Hf3CrAl2C2 (P3m1), N substituting for C (next to 3 Cr and 3 Hf), 1 in 8 by PBEsol -> DOS near EF (about ±0.4 eV) 0.485 states/eV per atom, degree of spin polarisation around EF 0.08 %, total spin magnetic moment of the cell 0.203 Bohr magnetons, largest on-site spin moment 0.051 Bohr magnetons
Sr2TlInI6 (R3), neutral I interstitial, 30-atom cell, μi = μi(pure element) by r²SCAN -> formation energy E_f 0.0 eV
LuVO4 (P2/c), (001) surface, 5.1 Å film by PBEsol -> surface energy σ 0.5 J/m^2
Ba5O4 (I4/m) by MACE-MPA-0 (machine-learned potential) -> Voigt–Reuss–Hill shear modulus 20.31 GPa, polycrystalline Young's modulus (Hill) 50.96 GPa, elastic stiffness c11 50.88 GPa, elastic stiffness c12 15.43 GPa, elastic stiffness c13 31.80 GPa, elastic stiffness c33 65.63 GPa
HfPt3S8 (C2/m), sheet, 1 layer by rVV10 -> ionisation energy 6.4 eV
WAl5 (P6322), Nb substituting for W, 1 in 6 by SCAN+rVV10 -> DOS near EF (about ±0.4 eV) 0.182 states/eV per atom
(110) Ti4WCo3 surface (P4/mmm), 8.5 Å slab by BEEF-vdW (remark: doubtful: it includes the strain energy of another functional's geometry) -> surface energy σ 2.2 J/m^2
Nb2Pt3 (Fmmm) by r²SCAN -> DOS near EF (about ±0.4 eV) 0.580 states/eV per atom
Ni7RhPd2 (C2) by r²SCAN -> net magnetic moment μ 0.7 μB per atom
Hf3Rh2PdGaAl2 (Cm), Co-on-Rh substitution, site fraction 1/6 by PBEsol -> substitutional energy 0.8 eV
corundum-type In2O3 by DD-RSH-CAM -> calculated maximum bandgap in the neighbourhood of the Fermi energy 3.867 eV, calculated E_gap (HOMO-LUMO) 3.867 eV [experiment: optical gap 3.7 eV (corundum (α))]
In5Al2As4Sb3 (Cm) by evGW0@r2SCAN -> calculated maximum bandgap in the neighbourhood of the Fermi energy 0.482 eV, calculated E_gap (HOMO-LUMO) 0.482 eV
YGaF6 (Fm-3m) by HISS -> calculated maximum bandgap in the neighbourhood of the Fermi energy 10.23 eV, calculated E_gap (HOMO-LUMO) 10.23 eV
InGaSe2 (P-6m2), Pb-on-Ga substitution (next to 1 In and 3 Se), site fraction 1/12 by rVV10 (remark: doubtful) -> total spin magnetic moment of the cell 0.333 Bohr magnetons, largest on-site spin moment 0.035 Bohr magnetons
MoNiAl10 (R-3), Li substituting for Ni, 1 in 4 by BEEF-vdW (remark: doubtful: it includes the strain energy of another functional's geometry) -> substitutional energy 0.4 eV
BaPbVO4 (Cmcm) by HSE06 (remark: doubtful) -> calculated VBM–CBM gap 0.8 eV
L12 TaCo3 (Pm-3m) by r²SCAN -> cell volume per atom 12 Å³ per atom [experiment: volume 12.36 Å³/atom (diffraction)]
Ti2MnPt2CuAl2 (P-4m2), Ge-on-Al substitution, site fraction 1/8 by vdW-DF3-opt1 -> DOS near EF (about ±0.4 eV) 0.637 states/eV per atom
Ni5Sn (R32), neutral Ni vacancy (next to 10 Ni and 2 Sn), 24-atom cell, Ni-rich by HSE06 (remark: doubtful: it includes the strain energy of another functional's geometry) -> formation energy E_f -0.4 eV
SrPb2Te2Se (C2/m) by HSE06 -> calculated VBM–CBM gap 1.7 eV
SrAu6Ge (R-3m) by PET-OMat-S (machine-learned potential) (remark: without LO-TO splitting) -> highest-frequency Γ mode without LO–TO splitting 207 1/cm
Pb4S2SeTe (P-1), neutral Se vacancy, 32-atom cell, μi = μi(pure element) by LAK (remark: doubtful: it includes the strain energy of another functional's geometry) -> formation energy E_f 2.3 eV
La6Sb2AsTe3 (P-1), Y-on-La substitution (next to 2 As, 1 Sb and 3 Te), site fraction 1/18 by r²SCAN -> DOS near EF (about ±0.4 eV) 0.434 states/eV per atom
LiRh4GaO8 (F-43m), neutral Ga-on-Li antisite, 56-atom cell, μi = μi(pure element) by BLYP (remark: doubtful: it includes the strain energy of another functional's geometry) -> formation energy E_f 3.3 eV